Compound	Space group	Method	Remark	Formation energy per atom [eV per atom]	observed
Ru$_4$Al$_3$Sn	#47	LAK	-	-0.56	-
M-yttrium tantalate	-	r²SCAN	-	-3.60	formation enthalpy = -2067 kJ/mol (powder, 298 K, oxide melt solution calorimetry)
WTa2Mo3	Cmm2	LDA	-	-0.05	-
MgSeO$_4$ (magnesium selenate)	#63	GGA-PBEsol	-	-1.51	MgSeO4 (phase not stated): formation enthalpy = -968.51 kJ/mol, or -1.673 eV/atom (298 K)
RhPt$_5$	#12	PET-OMat-S (machine-learned potential)	-	-0.01	-
BaCdSn	P63mc	vdW-DF-cx	-	-0.61	-
Ba$_4$SbTe$_2$Cl	#139	r2SCAN+D4	doubtful: it includes the strain energy of another functional's geometry	-2.01	-
TaNb$_2$Au$_6$	#166	LAK	doubtful: it includes the strain energy of another functional's geometry	0.04	-
Mo$_2$Si$_3$C$_5$	#160	PET-OMAD-S (machine-learned potential)	-	0.10	-
YLiSe$_2$	#164	GGA-PBEsol	-	-1.69	-
MgAgInTe3	Cm	BLYP+SOC	doubtful: it includes the strain energy of another functional's geometry	-0.55	-
Ca$_3$YLu$_2$Rh$_6$	#65	vdW-DF-cx	doubtful: it includes the strain energy of another functional's geometry	-0.66	-
Mg$_2$ZnN$_2$	#12	SevenNet-l3i5 (machine-learned potential)	-	-0.48	-
Ca$_2$SnSe$_2$S	#44	rSCAN	-	-1.68	-
SiSeS	I212121	r²SCAN	-	-0.62	-
AgPCO	#11	LDA	-	-0.09	-
Nb$_2$V$_4$N$_3$	#5	optB88-vdW	doubtful: it includes the strain energy of another functional's geometry	-1.00	-
GaAl$_2$As$_2$Sb	#6	GGA-PBEsol	-	-0.29	-
YScCO	#186	WC	-	-1.88	-
Rb$_2$KTcO$_4$	#82	r²SCAN	-	-1.70	-
Mn2AlSi	P4/mmm	GGA-PBEsol	-	-0.35	-
AgZn$_2$InO$_4$	#121	r2SCAN+rVV10	-	-1.31	-
In$_2$STe$_2$	#9	PET-OMat-S (machine-learned potential)	-	-0.39	-
NiTiAl$_2$	#156	OFR2	-	-0.17	-